[r²SCAN] NbVPd10 in C2/m: volume = 15 Å³/atom
[PBEsol] trigonal Co₃FeNi₂ in P3m1: ΔH_f = 0.0 eV/atom
[HISS] rhombohedral NbSnPtTe₆ in R3, (0001) plane strained biaxially by +2%: computed E_g = 0.0 eV
[N12] Pb8Te3SeH8 in C2/m (remark: doubtful: it includes the strain energy of another functional's geometry): ΔH_f = 0.2 eV/atom
[HSE06] orthorhombic MgRuIn in Amm2: min. optical phonon freq. at Γ (imag. as negative) = 72.65 1/cm
[r²SCAN] Tl4HClBr2 in P2/m (remark: without LO-TO splitting): maximum zone-center phonon frequency (no LO-TO splitting) = 390 1/cm
[WC] monoclinic CaNbVO₆ in Cm, strained +4.5% in shear between [010] and [100] (remark: doubtful): electron effective mass m* = 2.57 mₑ
[r2SCAN+rVV10] rhombohedral Ti₂ScN in R3̄m: ΔH_f = -1.0 eV/atom
[PBEsol] tetragonal Sc₄FeZn in P4/mmm (remark: doubtful: the average over energy may be far from the value at the Fermi level itself, and can even change the other way): DOS near E_F (about ±0.2 eV) = 1.024 states/eV per atom
[v2-sregTM] tetragonal Pd₂PtNi₉ in P4/mmm, using the Fe₂PtNi₉ cell parameters: magnetic moment per atom = 0.6 μB per atom
[HSE06] monoclinic InAl₃BP₅ in Cm: volumetric mass density = 3.109 g/cm³, average nearest-neighbor distance ⟨d_NN⟩ = 2.234 angstrom, a-axis length = 12.50 angstrom, b = 3.762 angstrom, c lattice constant = 9.326 angstrom, conventional unit-cell parameter β = 118.3 degrees
[PBEsol] orthorhombic BeTl₂PbTe₄ in Fmm2: volume = 29 Å³/atom
[PBEsol] orthorhombic Ca₂Ga₂O₅ in Ima2, -2.4% [010] uniaxial strain: E_onset (α = 10 μm⁻¹) = 4.332 eV, optical reflectivity at a wavelength of 589 nm = 12.19 %, refractive index n (λ = 589 nm) = 2.073, extinction coefficient at 589 nm = 0.000, refractive index n (λ = 193 nm) = 2.402, extinction coefficient at 193 nm = 0.756
[r²SCAN] tetragonal SnO₂ in I4/m, strained +1.12% in shear between [100] and [001]: average nearest-neighbor distance ⟨d_NN⟩ = 2.056 angstrom, distance from tin to the closest atom in its first coordination shell = 2.046 angstrom, longest Sn bond length in the first coordination shell = 2.111 angstrom
[PET-MAD-S 1.6 (machine-learned potential)] trigonal Ga₂Al₄N₃P₃ in P3m1: volume = 15 Å³/atom
[PBEsol] CdSnSb2 in Pmn21: volume = 34 Å³/atom
[LDA] rhombohedral Zr₅O₈ in R3̄m (remark: doubtful: it includes the strain energy of another functional's geometry): ΔH_f = -3.3 eV/atom
[PBEsol] tetragonal Sc₂Bi₂TeSe in P4mm, (100) plane strained biaxially by +1%: volume = 26 Å³/atom
[rev-vdW-DF2] trigonal Ge₃Se₂Te in P3m1: a-axis length = 4.050 angstrom, c lattice constant = 10.35 angstrom, volumetric mass density = 5.686 g/cm³, average nearest-neighbor distance ⟨d_NN⟩ = 2.739 angstrom
[HSE06] Mg2Pb3Se3S2 in Imm2, +0.75% uniaxial strain along [100]: computed smallest valence-to-conduction band gap at the same k-point = 1.458 eV, strain energy = 0.256 meV/atom, uniaxial stress (tension positive) = 0.590 GPa
[r2SCAN+D3(BJ)-ATM] CBrN in Pmmn: volume = 22 Å³/atom
[MGGAC] tetragonal Mo₈Cr in I4/mmm, (001) plane strained biaxially by +2%: DOS near E_F (about ±0.2 eV) = 0.585 states/eV per atom
[r²SCAN] Hf3NbCN2 in Imm2, +1% uniaxial strain along [001], other dimensions held: average nearest-neighbor distance ⟨d_NN⟩ = 2.208 angstrom, distance from carbon to the closest atom in its first coordination shell = 2.223 angstrom, longest C bond length in the first coordination shell = 2.310 angstrom
[rMS-RPBEl] tetragonal HfZr₄In in P4/mmm: DOS near E_F (about ±0.2 eV) = 1.166 states/eV per atom
[r2SCAN+rVV10] orthorhombic WSTe in Aem2: volumetric mass density = 8.698 g/cm³, average nearest-neighbor distance ⟨d_NN⟩ = 2.524 angstrom, a-axis length = 13.62 angstrom, b = 3.339 angstrom, c lattice constant = 5.767 angstrom, W-site bond length averaged over the 3 nearest neighbours = 2.406 angstrom
[WC] B2 CaO, pressurized to 4 GPa (remark: doubtful: the pseudopotential, basis or grid may have caused an error): electron effective mass m* = 0.57 mₑ [expt.: CaO (phase not stated) at ambient pressure: electron mass 0.5 m_e (700 K, Hall mobility)]
[MACE-MPA-0 (machine-learned potential)] tetragonal Rb₃FeO₄ in I4/mmm: min. optical phonon freq. at Γ (imag. as negative) = -45.33 1/cm
[r²SCAN] body-centered tetragonal Sn in I4/mmm: volume = 27 Å³/atom [expt.: volume 29.51 Å³/atom (diffraction)]
[r2SCAN+rVV10] trigonal Si₉C₇ in P3m1 (remark: doubtful: the cell's symmetry or starting geometry may have kept it from a lower structure): c lattice constant = 26.23 angstrom, volumetric mass density = 3.099 g/cm³
[HSE06] orthorhombic Hf₂NbTl in Cmcm: computed E_g = 0.0 eV
[PET-OMat-S (machine-learned potential)] monoclinic BaAgN in C2/c: bulk modulus K = 47 GPa
[PBEsol] rhombohedral CsAsCl₆ in R3̄m: volume = 30 Å³/atom